DFT results

[DFT-r2SCAN] ReSiO4 (space group Cmcm): volume = 11.3 Å³/atom
[DFT-r2SCAN] V₄Li₃N₈ (space group P4̄, No. 81): volume = 12.3 Å³/atom
[DFT-r2SCAN] Ba₄O₃I₂ (space group Ibam, No. 72): volume = 31.7 Å³/atom
[r2SCAN+rVV10] CsMnS2 (space group I-42d): volume = 28.3 Å³/atom
[DFT-PBE] AlMo₆Ge (space group Pm3̄, No. 200): volume = 15.3 Å³/atom
[r2SCAN+D4] PO₂Cl₃ (space group P2₁, No. 4): volume = 22.5 Å³/atom
[DFT-PBE] TaMo2B3 (space group Cmcm): volume = 10.7 Å³/atom
[DFT-r2SCAN] Al₄Rb₅F₁₇ (space group P4/mmm, No. 123): volume = 14.5 Å³/atom
[r2SCAN+U] CrAlLi₂O₄ (space group R3̄m, No. 166): volume = 8.4 Å³/atom
[DFT-r2SCAN] Be₂Ni₂₁B₆ (space group Fm3̄m, No. 225): volume = 9.4 Å³/atom
[r2SCAN+rVV10] BiLuCl₆ (space group Amm2, No. 38): volume = 23.9 Å³/atom
[DFT-r2SCAN] Er₂Ba₃O₆ (space group C2/m, No. 12): volume = 18.4 Å³/atom
[DFT-PBE] Al₂GaCo (space group P4₂/mnm, No. 136): volume = 15.5 Å³/atom
[DFT-r2SCAN] Rh₂SrB₂ (space group I4/mmm, No. 139): volume = 16.0 Å³/atom; vs expt.: Rh2SrB2 (Fddd): volume = 15.02 Å³/atom (diffraction)
[r2SCAN+rVV10] LiClO₄·H₂O (space group C2, No. 5): volume = 11.7 Å³/atom
[DFT-r2SCAN] CuBiRaS₃ (space group Cmcm, No. 63): volume = 25.0 Å³/atom
[DFT-r2SCAN] CaTl₂O₄ (space group Cmcm, No. 63): volume = 13.9 Å³/atom; vs expt.: volume = 13.72 Å³/atom (diffraction)
[r2SCAN+U] Ni₅Mg₂O₈ (space group Immm, No. 71): volume = 9.4 Å³/atom
[DFT-r2SCAN] Nb₃N₅ (space group Cmcm, No. 63): volume = 12.8 Å³/atom
[DFT-r2SCAN] half-Heusler PdScSb: volume = 21.3 Å³/atom
[DFT-r2SCAN] V₂ZrLi₂O₅ (space group P1̄, No. 2): volume = 9.6 Å³/atom
[r2SCAN+rVV10] MnN₂H₆I₂ (space group Pbam, No. 55): volume = 15.0 Å³/atom
[PBE0] K₂C₃O₄F₆ (space group Pnnm, No. 58): volume = 15.5 Å³/atom
[DFT-PBE] LaSeCl (space group Pnma, No. 62): volume = 25.6 Å³/atom